WTiCN in P3m1, Zr_Ti defect, 25% Zr | LDA (remark: doubtful) | net spin magnetisation per cell 0.000 μ_B
beta-MgCl2 in P-3m1, neutral Cl vacancy, under +1% of biaxial strain in the (0001) plane, 72-atom cell | LDA (remark: doubtful: a missing or small moment may come from starting with too little spin, or none) | net spin magnetisation per cell 0.000 μ_B | highest spin magnetic moment among all atomic sites 0.000 μ_B
(11-20) Zn2SSe surface in P3m1, 7.8 Å film | HSE06@PBE | electron affinity 3.21 eV
AlGa2AsSb2 in Imm2, neutral V_Ga defect (next to 4 Sb), 30-atom cell, from the pure elements | PBE | defect formation energy 2.14 eV
(0 1 0) Hg3Cd2Se2Te3 surface in Cm, 6.9 Å film | HSEsol | ionization potential 5.72 eV
(11-20) Al2GaIn2As5 surface in R3m, 6.2 Å film | AM05 (remark: doubtful: it includes the strain energy of another functional's geometry) | surface energy 0.63 J m-2
orthorhombic GeS in Pnma, sheet, 2 layers | PBE0@PBE | electron affinity 2.86 eV [lab value: GeS (Pnma): electron affinity 4.11 eV (photoemission ionisation energy minus band gap)]
TiHfO4 in P21/m | PBE (remark: doubtful: it includes the strain energy of another functional's geometry) | ΔHf -3.27 eV/atom [lab value: TiHfO4 (orthorhombic alpha-PbO2 type, disordered, Pbcn): formation enthalpy -2034 kJ/mol (powder, 298 K, oxide-melt solution calorimetry with tabulated oxide enthalpies)]
Al4Cu in Immm | rSCAN | DOS within ~0.2 eV of EF 0.379 states/eV per atom
calcite (CaCO3) | PBE0@PBE | calculated VBM–CBM gap 8.03 eV
(0 1 0) W2GeSi3 surface in Amm2, 9.1 Å film | PBEsol (remark: doubtful) | DOS within ~0.2 eV of EF 0.488 states/eV per atom
alpha-quartz SiO2 in P3121, neutral O vacancy, 27-atom cell | HSE06@PBE | calculated max. energy gap near EF 6.848 eV | calculated energy separation between the highest filled and lowest empty states 6.848 eV [lab value: undoped SiO2 (hexagonal, P3121): band gap 8.9 eV (direct)]
CrTi3N4 in C2/m | PBEsol | mean atomic volume 9.0 Å^3/atom
Y2Sc2InN5 in I4/mmm, C substituting for N (next to 1 In, 4 Sc and 1 Y), 20% C | HSE06 (remark: doubtful: the moment doesn't fit the electron count, so bands are partly filled on this k-mesh) | calculated energy separation between the highest filled and lowest empty states 0.000 eV | net spin magnetisation per cell 0.750 μ_B | highest spin magnetic moment among all atomic sites 0.198 μ_B
(11-20) K2HCl surface in R-3m, 6.4 Å film | r2SCAN | ionization potential 4.02 eV
ZrTiN2 in Pmmn, (010) surface, 8.9 Å film | PBE | calculated VBM–CBM gap 0.00 eV
(1 0 0) Al2InSb3 surface in I-4m2, 8.9 Å film | PBEsol | electron affinity 4.12 eV
(11-20) CdPbSe2 surface in R-3m, 8.3 Å film | RPBE | ionization potential 4.71 eV
LiSbO3 in R-3 | HSE06 | calculated VBM–CBM gap 4.84 eV
BiNaTe2 in R-3m, Sn_Bi defect, 1 in 7 | PBE (remark: doubtful: the moment doesn't fit the electron count, so bands are partly filled on this k-mesh) | net spin magnetisation per cell 0.750 μ_B | highest spin magnetic moment among all atomic sites 0.110 μ_B
Zr3Si5C8 in P-4 | LDA | a-axis lattice constant 4.646 Å | c-axis length 8.943 Å
Sn4Ge2HfSiO16 in Fmmm | PBE | ΔHf -1.91 eV/atom
(10-10) Ti3CN2 surface in P-3m1, 7.9 Å film | PBEsol | vacuum work function 3.58 eV
WZrS2Se2 in P3m1 | LDA | DOS within ~0.4 eV of EF 0.254 states/eV per atom